First-principles data

With LAK, we obtain for MnBi2Te4 (R-3m) a largest spin moment on one atom of 4.325 μB. In the lab, it shows an ordered moment of 4.04 μB (for Mn, 10 K, neutron powder diffraction). With r2SCAN meta-GGA, we obtain for B6Ni20Sn3 (Fm-3m, No. 225) (remark: doubtful: the moment doesn't fit the electron count, so bands are partly filled on this k-mesh) a largest spin moment on one atom of 0.054 μB. Calculations on an isolated sheet of ClINi (R3m, No. 160) (1 layer thick) with LDA+U yield a largest spin moment on one atom of 1.486 μB. Calculations on a neutral O vacancy (6-fold site) in Sr2ZnMoO6 (I4/m) (30-atom cell) with r2SCAN meta-GGA (remark: doubtful) yield a largest spin moment on one atom of 0.474 μB. With HSE06 hybrid DFT, we obtain for Hg_Al in zincblende aluminum arsenide (substitution level 1/27) a largest spin moment on one atom of 0.077 μB. Calculations on the titanium tantalum oxide TiTaO4 (I41md, No. 109) with HSEsol yield a largest spin moment on one atom of 0.664 μB. With r2SCAN meta-GGA, we obtain for Si12CN15 (Pm) a largest spin moment on one atom of 0.386 μB. With DFT (PBEsol), we obtain for Nb_Ti (site 2 of 3) in C2SiTi (P3m1, No. 156) (substitution level 1/9) a largest spin moment on one atom of 0.112 μB. Calculations on neutral V_Ti in half-Heusler titanium cobalt antimonide (F-43m, No. 216) (24-atom supercell) with r2SCAN meta-GGA yield a largest spin moment on one atom of 0.854 μB. With r2SCAN meta-GGA, we obtain for a sheet of NiGa2S4 a largest spin moment on one atom of 1.395 μB. Calculations on vanadium replacing Ti (4-fold site) in zirconium titanate (ZrTiO4) (Cm, No. 8) (x_V = 16.7%) with DFT (PBEsol) (remark: doubtful) yield a largest spin moment on one atom of 0.843 μB. Calculations on an isolated sheet of rhombohedral chromium tribromide (2-layer) with LDA+U yield a largest spin moment on one atom of 3.022 μB. Calculations on neutral V_Ti in N2OSiTi (Cc, No. 9) (40-atom supercell) with DFT (PBEsol) yield a largest spin moment on one atom of 0.603 μB. Calculations on neutral V_Te in Be4O7Te (F-43m, No. 216) (48-atom supercell) with DFT (PBEsol) yield a largest spin moment on one atom of 0.693 μB. With DFT (PBEsol), we obtain for neutral V_Ga in wurtzite gallium nitride (36-atom supercell) a largest spin moment on one atom of 0.241 μB. With HSE06 hybrid DFT, we obtain for Si_As in potassium arsenide (K3As) (P63/mmc, No. 194) (substitution level 1/6) a largest spin moment on one atom of 0.177 μB.